DFT results

Q: What does r2SCAN give for hafnon (hafnium silicate) (shear strain of +4.5% between the [110] and [001] directions)?
A: The lowest optical phonon at the zone centre (negative if imaginary) is 144.6 cm⁻¹, the mean lattice thermal conductivity at 300 K is 17.88 W/(m K), the lattice thermal conductivity across the c axis at 300 K is 17.37 W/(m K), the lattice thermal conductivity along the c axis at 300 K is 18.91 W/(m K) and the mean lattice thermal conductivity at 300 K with a single isotope of each element is 17.99 W/(m K).
When unstrained HfSiO4 (I41/amd) is measured, the thermal conductivity is 11 W/(m K) (polycrystal, 295 K) and the thermal conductivity is 13.3 W/(m K) (polycrystal, 97.6% dense, 303 K, laser flash and hot disk).

Q: What does HSE06 give for Sr2InRh3O8 (space group R3m, rhombohedral)?
A: The lattice constant a is 6.273 Å, the lattice constant c is 17.31 Å, the density is 6.138 g/cm³, the mean distance to the nearest neighbour is 2.101 Å and the mean distance from Sr to its 4 nearest neighbours is 2.439 Å.

Q: What does HSE06 give for CaIr2BP (space group I4mm)?
A: The calculated band gap is 0.00 eV.

Q: What does PET-OMat-S (machine-learned potential) give for Na2YSbTe4 (space group P2/m, monoclinic)?
A: The volume is 32.3 Å³ per atom.